| crystal | symmetry | system | measured | theory | remark | result |
|---|---|---|---|---|---|---|
| MnAs | Pnma | - | MnAs (P63/mmc): ordered moment 3.3 μB (for Mn, 4 K, neutron diffraction) | DFT-PBEsol | - | electronic DOS in a window of about ±0.4 eV centered on the Fermi energy 0.624 states/eV per atom; spin polarisation in the vicinity of the Fermi level -40.45 %; maximum local spin moment 1.705 μB |
| Ga4SeS3 | Pm | - | - | DFT-PBEsol | doubtful | electron band mass 0.36 mₑ |
| Sn₂Ge₅Si | No. 6 | +1.5% strain applied along the [100] axis | - | DFT-PBE | - | E_strained − E_unstrained 1.679 meV/atom; tension-positive uniaxial stress 1.297 GPa |
| h-BN | - | (0001)-plane biaxial strain: +2% | unstrained BN (graphite-like layered, P63/mmc): a = 2.49 Å; unstrained BN (hexagonal, P63/mmc): density 2.27 g/cm³ (ceramic, sintered) | rev-vdW-DF2 | - | a-axis lattice constant 2.560 Å; c 6.569 Å; ρ_calc 2.210 g/cm^3; average nearest-neighbor distance 1.478 Å; minimum first-shell coordination distance d_min of N 1.478 Å; distance from nitrogen to the furthest atom in its first coordination sphere 1.478 Å |
| Ca2Mg4AsBi3 | Cm | - | - | DFT-PBE | - | computed lowest direct bandgap 0.453 eV |
| TaNbO4 | P21/c | - | - | MACE-MPA-0 (machine-learned potential) | - | B_0 259 GPa |
| FeSi-type RuSi | P213 | +3.6% biaxial strain in the (001) plane | unstrained RuSi (P213): band gap 0.31 eV (activated resistivity) | DFT-r2SCAN | doubtful: the gap is so narrow that the bands may be crossed or inverted | computed lowest direct bandgap 0.313 eV |
| CuRh2O4 | Fd-3m | - | CuRh2O4 (I41/amd): ordered moment 0.56 μB (for Cu, reduced by quantum fluctuations, at 4 K, by neutron diffraction, on a powder) | DFT-PBE | - | maximum local spin moment 0.244 μB |
| ScGa₂AlO₆ | No. 146 | - | - | DFT-HSE06 | - | computed E_gap 5.53 eV |
| Ge₂Si₅C₅ | No. 8 | pressure: 1.5 GPa | - | DFT-PBE | - | a-axis lattice constant 14.65 Å; unit cell dimension b 3.265 Å; c 6.642 Å; ρ_calc 3.710 g/cm^3; average nearest-neighbor distance 1.885 Å; minimum first-shell coordination distance d_min of Ge 2.025 Å |
| Sr₂ZrSnO₆ | No. 225 | - | - | DFT-PBEsol | - | ρ_calc 5.811 g/cm^3; average nearest-neighbor distance 2.212 Å; a-axis lattice constant 8.193 Å; average nearest-neighbor distance at the 12-coordinate Sr site 2.897 Å |
| BaCaF₄ | No. 166 | - | - | DFT-PBEsol | - | G_Hill 25.43 GPa; polycrystalline Young's modulus (Hill) 68.16 GPa; elastic stiffness coefficient c11 94.11 GPa; elastic stiffness coefficient c12 59.16 GPa; elastic stiffness coefficient c13 54.20 GPa |
| TaNbN | No. 156 | - | - | PET-OMAD-S (machine-learned potential) | - | B_0 247 GPa |
| VGeO₄ | No. 65 | - | - | PET-OMat-S (machine-learned potential) | - | B_0 213 GPa |
| YSeH | P-6m2 | -1.2% uniaxial strain along [11-20] | - | DFT (LDA) | - | computed lowest direct bandgap 1.627 eV |
| Hf3Zr2C2N3 | Cm | +1.5% biaxial strain in the (100) plane | - | PET-OMAD-S (machine-learned potential) | - | average volume per atom 12.1 Å³ per atom |